Calculated properties

Task: estimate the DFT-PBEsol result for Ti₃P (#82).
Answer: volume 14.9 Å³/atom

Task: estimate the DFT-r2SCAN result for TiRhCu4 (F-43m).
Answer: volume 12.5 Å³/atom

Task: estimate the DFT-r2SCAN result for GaMn₄V₃ (#47) (remark: doubtful).
Answer: volume 13.6 Å³/atom

Q: What does PET-OMat-S (machine-learned potential) give for MnFe3PtNi3 (Imm2) (-0.5% biaxial strain in the (001) plane)?
A: The volume is 11.9 Å³/atom.

Q: What does DFT-HSE06 give for SrSO (#44)?
A: The volume is 21.2 Å³/atom.

Q: What does DFT-r2SCAN give for CdZnSr₄Si₄O₂S₁₂ (#81)?
A: The volume is 23.0 Å³/atom.

Task: estimate the DFT-r2SCAN result for SnPu₃ (#99) (biaxial ε_∥ = +1.5%, (100) plane).
Answer: volume 26.8 Å³/atom

Q: What does PET-MAD-S 1.6 (machine-learned potential) give for NiAs-type NbS (P63/mmc) (at 2.5 GPa)?
A: The volume is 15.4 Å³/atom.
Experiment gives NbS (P63/mmc) at ambient pressure a volume of 15.42 Å³/atom (diffraction).

Q: What does DFT-r2SCAN give for InAu₆Sr₂ (#225) (1.5 GPa)?
A: The volume is 23.5 Å³/atom.

Task: estimate the DFT-PBEsol result for Zn₇S₅SeTe (#160).
Answer: volume 17.1 Å³/atom

Q: What does DFT-PBEsol give for Cu₂KRbH₄ (#216)?
A: The volume is 13.9 Å³/atom.

Task: estimate the SevenNet-l3i5 (machine-learned potential) result for FeMgO₂ (#47) (remark: doubtful).
Answer: volume 9.9 Å³/atom

Q: What does DFT-r2SCAN give for CoIrOs₄Si₂ (#115)?
A: The volume is 13.1 Å³/atom.

Q: What does SevenNet-0 (machine-learned potential) give for Ru₄Y₃Sb (#166)?
A: The volume is 18.9 Å³/atom.

Q: What does DFT-HSE06 give for Pd₃CaGe (#74) (remark: doubtful: it relaxed to a cell whose proportions differ from the given one's by over 8%)?
A: The volume is 19.4 Å³/atom.

Task: estimate the PET-OMat-S (machine-learned potential) result for LiAgHgSnS3Te (Cm).
Answer: volume 26.9 Å³/atom

Task: estimate the DFT (LDA) result for WTe₃ (#63).
Answer: volume 24.2 Å³/atom

Task: estimate the DFT-r2SCAN result for RuZr₄ (#166).
Answer: volume 20.6 Å³/atom

Task: estimate the DFT-r2SCAN result for Ni₃Pt₂CoSi₆ (#99).
Answer: volume 12.5 Å³/atom

Task: estimate the DFT-PBEsol result for Sc3Cu4 (I4/mmm) (-0.8% biaxial strain in the (001) plane).
Answer: volume 15.8 Å³/atom

Task: estimate the DFT-r2SCAN result for Al₃PtNi₂ (#156) (biaxial ε_∥ = -1%, (101̄0) plane).
Answer: volume 13.3 Å³/atom

Q: What does MS1 give for La₂AsBi (#123)?
A: The volume is 33.0 Å³/atom.

Task: estimate the PET-MAD-S 1.6 (machine-learned potential) result for Sc3YN2 (P63/mmc) (-2.4% biaxial strain in the (0001) plane).
Answer: volume 16.0 Å³/atom

Q: What does rev-vdW-DF2 give for SnGeSSe₃ (#156) (biaxial ε_∥ = +1.6%, (0001) plane) (remark: doubtful: it relaxed to a cell whose proportions differ from the given one's by over 8%)?
A: The volume is 23.6 Å³/atom.

Task: estimate the PBEsol+D3(BJ) result for TiO₂ (titanium(IV) oxide) (#227).
Answer: volume 23.9 Å³/atom
Experiment gives TiO2 (P42/mnm) a volume of 10.38 Å³/atom (diffraction).

Q: What does PET-OMAD-S (machine-learned potential) give for ZrCu₂Cs₂Te₄ (#3) (50% unlike-species pairs, C222 ordering)?
A: The volume is 32.7 Å³/atom.

Q: What does PET-OMat-S (machine-learned potential) give for Cr9Ir (C2/m)?
A: The volume is 11.9 Å³/atom.

Q: What does DFT-PBEsol give for Co₃NiGe₃Si (#146) (biaxial ε_∥ = -2.4%, (101̄0) plane)?
A: The volume is 11.4 Å³/atom.

Q: What does DFT-PBEsol give for NbHf₃O₈ (#115) (biaxial ε_∥ = -0.75%, (001) plane)?
A: The volume is 10.6 Å³/atom.

Q: What does DFT-HSE06 give for LiReO₄ (lithium rhenate(VII)) (#110)?
A: The volume is 15.2 Å³/atom.
As measured, LiReO4 (P-1) has a volume of 14.47 Å³/atom (diffraction).

Q: What does DFT-r2SCAN give for Ti₂Si₅C₇ (#160) (biaxial ε_∥ = -2.25%, (0001) plane)?
A: The volume is 10.7 Å³/atom.

Task: estimate the vdW-DF3-opt1 result for AlIn₆Sb₇ (#146).
Answer: volume 34.0 Å³/atom